First-principles data

* iridium dioxide (P42/mnm): mBEEF V/N 10.5 Å³ per atom [experiment: volume 10.68 Å³/atom (diffraction)]
* HfTiS3Se (Pm): rev-vdW-DF2 density of states within about 0.2 eV of the Fermi energy 0.090 states/eV per atom